DFT results

Cs2In2(Te4O10)(TeO3)2 (P-1) was studied in r2SCAN, where its ε∞ (r2SCAN) equals 3.51.
Within r2SCAN, BaCdSbH (P4/nmm, no. 129) is found to have an ε∞ (r2SCAN) of 10.15.
K2CO3 (P63/mmc) was studied in r2SCAN, where its ε∞ (r2SCAN) equals 2.24.
Within r2SCAN, Ca₃AlSb₃ (Pnma, no. 62) is found to have an ε∞ (r2SCAN) of 10.19.
Ga₂SiO₅ (P-1, no. 2) was studied in r2SCAN, where its ε∞ (r2SCAN) equals 3.38.
(C₄H₄N₂)(C₂I₂) (P-1, no. 2) was studied in r2SCAN, where its ε∞ (r2SCAN) equals 3.46.
Within r2SCAN, Ba₅Ga₆O₁₄ (Cmc2₁, no. 36) is found to have an ε∞ (r2SCAN) of 3.44.
Cu₃ScSe₃ (R-3, no. 148) was studied in r2SCAN, where its ε∞ (r2SCAN) equals 11.97.
Within r2SCAN, RbCO₂N₅ (Cc, no. 9) is found to have an ε∞ (r2SCAN) of 2.51.
CdSiAsP (I2₁2₁2₁, no. 24) was studied in r2SCAN, where its ε∞ (r2SCAN) equals 10.42.
Within r2SCAN, ZnAl₄As₄Se (R3m, no. 160) is found to have an ε∞ (r2SCAN) of 7.85.
Ga₄SnSb₂Se (I-42m, no. 121) was studied in r2SCAN, where its ε∞ (r2SCAN) equals 15.45.
Within r2SCAN, Sr₂BiScO₆ (P2₁/c, no. 14) is found to have an ε∞ (r2SCAN) of 4.42.
Within r2SCAN, CdHfN₂ (P3m1, no. 156) is found to have an ε∞ (r2SCAN) of 8.19.
Within r2SCAN, AgInS2 (Pna21) is found to have an ε∞ (r2SCAN) of 6.30.
Within r2SCAN, MgZnSnO₄ (P4₁22, no. 91) is found to have an ε∞ (r2SCAN) of 3.67.
BaCu₂SnSe₄ (Ama2, no. 40) was studied in r2SCAN, where its ε∞ (r2SCAN) equals 8.66.
Within r2SCAN, ordered GaSe₀.₇₅S₀.₂₅ (P6₃mc, no. 186) is found to have an ε∞ (r2SCAN) of 6.54.
Within r2SCAN, HgZn₂S₃ (Cc, no. 9) is found to have an ε∞ (r2SCAN) of 6.39.
Measurements on GaN (P63mc) find an electronic permittivity of 5.4 (wurtzite). Within r2SCAN, wurtzite GaN is found to have an ε∞ (r2SCAN) of 5.45.
Within r2SCAN, Ba₂Ag₂HfSe₅ (C2/m, no. 12) is found to have an ε∞ (r2SCAN) of 8.14.
Within r2SCAN, SrCa₂(PO₄)₂ (R-3m, no. 166) is found to have an ε∞ (r2SCAN) of 3.02.
Ga₂Te₃ (Cc, no. 9) was studied in r2SCAN, where its ε∞ (r2SCAN) equals 9.57.
Within r2SCAN, MgZnPtO₄ (P4₁22, no. 91) is found to have an ε∞ (r2SCAN) of 4.97.
Within r2SCAN, chalcopyrite BeGeP₂ is found to have an ε∞ (r2SCAN) of 9.59.
Sn₃WO₆ (R3, no. 146) was studied in r2SCAN, where its ε∞ (r2SCAN) equals 6.23.
Within r2SCAN, Pb3TiO5 (Pmm2) is found to have an ε∞ (r2SCAN) of 6.10.
Si2Se (Cmcm) was studied in r2SCAN, where its ε∞ (r2SCAN) equals 7.88.
ThNCl (P4/nmm, no. 129) was studied in r2SCAN, where its ε∞ (r2SCAN) equals 5.45.
Y₂Te₃ (Fddd, no. 70) was studied in r2SCAN, where its ε∞ (r2SCAN) equals 8.00.
Measurements on Sr3Ti2O7 (I4/mmm) find an electronic permittivity of 4.7 (powder, infrared reflectivity fit). Ruddlesden–Popper Sr₃Ti₂O₇ (I4/mmm, no. 139) was studied in r2SCAN, where its ε∞ (r2SCAN) equals 4.90.
SrCaP2 (P-62m) was studied in r2SCAN, where its ε∞ (r2SCAN) equals 7.09.